Sr<sub>2</sub>TlTaO<sub>6</sub> (Fm-3m)
functional: r2SCAN
electron effective mass m*: 0.36 mₑ

MoIr (Cmmm)
functional: MACE-MPA-0 (machine-learned potential)
enthalpy of formation: -0.20 eV per atom

SrCuPtGe<sub>2</sub> (I-4m2)
functional: optPBE-vdW
enthalpy of formation: -0.57 eV per atom

Sr<sub>2</sub>IrNi (R3m)
functional: PBEsol+SOC
density of states within about 0.2 eV of the Fermi energy: 1.155 states/eV per atom

FeRhCo4 (Amm2)
functional: PBEsol
volume per atom: 11.2 Å^3/atom

HfVTa<sub>4</sub>Nb<sub>4</sub> (P-1)
functional: LDA
remark: doubtful: it includes the strain energy of another functional's geometry
enthalpy of formation: 0.05 eV per atom

V<sub>4</sub>Rh<sub>4</sub>Ga<sub>2</sub>BiSb (I-4)
functional: r2SCAN
volume per atom: 17.4 Å^3/atom

RbSe (P-6m2)
functional: PBEsol
remark: without LO-TO splitting
highest optical phonon frequency at Γ: 234 cm-1

NaIn<sub>2</sub>I<sub>3</sub> (Immm)
functional: HSE06
calculated energy band gap: 2.15 eV

Eu<sub>2</sub>Pd<sub>3</sub> (Immm)
functional: r2SCAN
density of states within about 0.2 eV of the Fermi energy: 3.399 states/eV per atom
spin polarization near E<sub>F</sub>: 92.45 %
isotropic shear modulus μ (Hill approximation): 24.78 GPa
Hill Young's modulus E<sub>H</sub>: 67.26 GPa
largest local spin magnetic moment μ<sub>spin</sub>: 6.829 Bohr magnetons
ν (Hill average): 0.357

orthorhombic CsPbBr3 (Pnma), +2.4% uniaxial strain along [100]
functional: r2SCANh+SOC
calculated smallest direct gap: 3.412 eV

MgZn<sub>2</sub>O<sub>3</sub> (Cmc2<sub>1</sub>)
functional: r2SCAN
calculated smallest direct gap: 2.191 eV
experiment: MgZn2O3 (alloy, P63mc): band gap = 3.99 eV (film, optical transmission)

MgNiTh<sub>2</sub>N<sub>4</sub> (Pmm2), +4.5% shear strain between [001] and [100]
functional: r2SCAN
lowest zone-center optical phonon frequency (negative if imaginary): 55.52 cm-1

CsLi<sub>2</sub>Cl<sub>2</sub>I (P2<sub>1</sub>/m)
functional: MACE-MPA-0 (machine-learned potential)
volume per atom: 33.5 Å^3/atom

SrPbBr<sub>2</sub>Cl<sub>2</sub> (P-4m2)
functional: PET-OMAD-S (machine-learned potential)
volume per atom: 30.0 Å^3/atom

PtNiAgAl<sub>3</sub> (P4mm)
functional: LAK
density of states within about 0.4 eV of the Fermi energy: 0.309 states/eV per atom